{"compound": "rhombohedral BaTiO3", "space_group": "R3m", "measured": "volume = 12.83 Å³/atom (diffraction)", "method": "optB86b-vdW+U", "remark": "doubtful", "average volume per atom [Å3/atom]": 13}
{"compound": "MgGdEuP2", "space_group": "Cmc21", "method": "PBE+U", "average volume per atom [Å3/atom]": 24}
{"compound": "La2TiBiO6", "space_group": "R3, no. 146", "method": "MACE-MPA-0+D3(BJ) (machine-learned potential)", "average volume per atom [Å3/atom]": 16}
{"compound": "GeSb2S4", "space_group": "I-4m2, no. 119", "method": "GGA-PBE", "average volume per atom [Å3/atom]": 23}
{"compound": "low clinoenstatite MgSiO3", "system": "+2.4% uniaxial strain along [100]", "measured": "unstrained MgSiO3 (P21/c): volume = 10.46 Å³/atom (diffraction)", "method": "GGA-PBEsol", "average volume per atom [Å3/atom]": 11}
{"compound": "MnIrAl2", "space_group": "P4/mmm", "method": "GGA-PBEsol", "average volume per atom [Å3/atom]": 13}
{"compound": "PbSiGe2", "space_group": "P3m1, no. 156", "system": "-2.25% uniaxial strain along [11-20]", "method": "SevenNet-l3i5 (machine-learned potential)", "average volume per atom [Å3/atom]": 28}
{"compound": "Ti4S5Se3", "space_group": "P3m1", "system": "P3m1 order with 15% unlike pairs", "method": "PBE+D3(BJ)", "average volume per atom [Å3/atom]": 19}
{"compound": "AlB3As4", "space_group": "P-43m, no. 215", "method": "r2SCAN meta-GGA", "average volume per atom [Å3/atom]": 16}
{"compound": "α-Al2O3", "space_group": "R-3c", "system": "-3.6% biaxial strain in the (0001) plane", "measured": "unstrained Al2O3 (R-3c): volume = 8.47 Å³/atom (diffraction)", "method": "SevenNet-0 (machine-learned potential)", "average volume per atom [Å3/atom]": 8}
{"compound": "Hg2Zn5S6Te", "space_group": "R3m, no. 160", "system": "+1% biaxial strain in the (0001) plane", "method": "Stillinger-Weber (force field)", "average volume per atom [Å3/atom]": 23}
{"compound": "Li2Ca", "space_group": "Fd-3m, no. 227", "measured": "volume = 28.94 Å³/atom (diffraction)", "method": "DFT-LDA", "average volume per atom [Å3/atom]": 26}
{"compound": "CuNiO2", "space_group": "P4/mmm, no. 123", "method": "GGA-PBEsol", "remark": "doubtful", "average volume per atom [Å3/atom]": 9}
{"compound": "ordered Hf0.5Ti0.5O2", "space_group": "P-4m2, no. 115", "method": "DFT-LDA", "average volume per atom [Å3/atom]": 10}
{"compound": "OsTeSe", "space_group": "Pmn21, no. 31", "method": "GGA-PBEsol", "average volume per atom [Å3/atom]": 20}
{"compound": "ordered MoS0.75Te1.25", "space_group": "Pm, no. 6", "system": "+1.5% biaxial strain in the (001) plane", "method": "PBE+D3(BJ)", "average volume per atom [Å3/atom]": 22}
{"compound": "HfSe2", "space_group": "P21/c, no. 14", "method": "GGA-PBEsol", "average volume per atom [Å3/atom]": 22}
{"compound": "α-Na2MoO4", "measured": "volume = 13.50 Å³/atom (298 K, diffraction)", "method": "GGA-PBEsol", "average volume per atom [Å3/atom]": 13}
{"compound": "Bi2P2S3", "space_group": "R-3m, no. 166", "method": "GGA-PBEsol", "average volume per atom [Å3/atom]": 21}
{"compound": "V2O5", "space_group": "I4/mmm", "measured": "V2O5 (Pmmn): volume = 12.65 Å³/atom (diffraction)", "method": "GGA-PBE", "average volume per atom [Å3/atom]": 16}
{"compound": "TlGaSSe", "space_group": "P-6m2, no. 187", "system": "-1% uniaxial strain along [1-100]", "method": "PBE+D3(BJ)", "average volume per atom [Å3/atom]": 26}
{"compound": "NbP", "space_group": "F-43m, no. 216", "method": "r2SCAN meta-GGA", "average volume per atom [Å3/atom]": 22}
{"compound": "FeSe", "space_group": "P63/mmc, no. 194", "measured": "volume = 17.02 Å³/atom (diffraction)", "method": "DFT-LDA", "average volume per atom [Å3/atom]": 15}
{"compound": "Li2SnWO6", "space_group": "P4/m, no. 83", "system": "at 10 GPa", "method": "GGA-PBEsol", "average volume per atom [Å3/atom]": 11}
{"compound": "Ni3B", "space_group": "Pnma", "system": "-2.4% uniaxial strain along [010]", "measured": "unstrained Ni3B (Pnma): volume = 9.48 Å³/atom (293 K, diffraction)", "method": "GGA-PBEsol", "average volume per atom [Å3/atom]": 9}
{"compound": "ilmenite-type MgGeO3", "space_group": "R-3", "measured": "volume = 9.67 Å³/atom (diffraction)", "method": "r2SCAN+D3(BJ)", "average volume per atom [Å3/atom]": 10}
{"compound": "Heusler MnRh2Ge", "space_group": "Fm-3m, no. 225", "method": "GGA-PBE", "average volume per atom [Å3/atom]": 14}
{"compound": "KLaSn2O6", "space_group": "P4/mmm, no. 123", "system": "at 10 GPa", "method": "GGA-PBEsol", "average volume per atom [Å3/atom]": 13}
{"compound": "CuInO2", "space_group": "P3m1", "system": "+1% uniaxial strain along [0001]", "measured": "unstrained CuInO2 (R-3m): volume = 13.60 Å³/atom (diffraction)", "method": "PET-OMAD-S (machine-learned potential)", "average volume per atom [Å3/atom]": 14}
{"compound": "D1a MoNi4", "system": "+0.5% biaxial strain in the (001) plane", "measured": "unstrained MoNi4 (I4/m): volume = 11.66 Å³/atom (diffraction)", "method": "GGA-PBE", "average volume per atom [Å3/atom]": 12}
{"compound": "Al2Si2O7", "space_group": "Fd-3m, no. 227", "system": "at 6 GPa", "method": "r2SCAN meta-GGA", "average volume per atom [Å3/atom]": 8}
{"compound": "SnSi2Ge3", "space_group": "Imm2, no. 44", "system": "-2.4% biaxial strain in the (001) plane", "method": "GGA-PBE", "average volume per atom [Å3/atom]": 24}